Computed values

| Crystal | Symmetry | System | Method | Cell volume per atom [Å3/atom] | measured |
|---|---|---|---|---|---|
| YIn$_3$N$_4$ | Pm$\bar{3}$m, no. 221 | - | DFT (LDA) | 12.9 | - |
| BaSeO$_4$ | F$\bar{4}$3m, no. 216 | at 7.5 GPa | DFT-PBEsol | 16.1 | BaSeO4 (Pnma) at ambient pressure: volume = 15.65 Å³/atom (diffraction) |
| WTeMo$_2$O$_{12}$ | Imm2, no. 44 | - | PET-MAD-S 1.6 (machine-learned potential) | 13.7 | - |
| B1 PbS | - | - | rev-vdW-DF2 | 27.4 | volume = 26.15 Å³/atom (diffraction) |
| Ge2InGaTe5 | P3m1 | - | rev-vdW-DF2 | 28.3 | - |
| NbVO$_4$ | Cmmm, no. 65 | - | DFT-PBE | 11.2 | - |
| Fe$_6$PtNi | P4/mmm, no. 123 | -1.5% biaxial strain in the (110) plane | DFT-PBEsol | 11.7 | - |
| NbMoPt$_2$ | Pm, no. 6 | +1% biaxial strain in the (001) plane | DFT-PBEsol | 15.6 | - |
| BaSrZr$_2$O$_6$ | Amm2, no. 38 | - | DFT-PBE | 14.9 | - |
| TiO$_2$ | Fd$\bar{3}$m, no. 227 | at 1.5 GPa | DFT-PBE | 24.3 | TiO2 (P42/mnm) at ambient pressure: volume = 10.39 Å³/atom (diffraction) |
| Al$_3$InP$_4$ | Amm2, no. 38 | +2.25% uniaxial strain along [100] | GFN1-xTB (tight binding) | 22.9 | - |
| TaNbN$_2$ | Ama2, no. 40 | - | MACE-MPA-0 (machine-learned potential) | 10.9 | - |
| Sc$_3$Ta$_3$Cd$_2$ | P$\bar{4}$m2, no. 115 | -1% biaxial strain in the (100) plane | DFT-PBE | 20.0 | - |
| matlockite (PbFCl) | - | - | DFT (LDA) | 19.2 | volume = 20.32 Å³/atom (diffraction) |
| AgZn$_2$InTe$_4$ | I$\bar{4}$2m, no. 121 | - | SevenNet-0 (machine-learned potential) | 32.2 | - |
| Mg2SbBr | R3m | - | DFT (LDA) | 30.7 | - |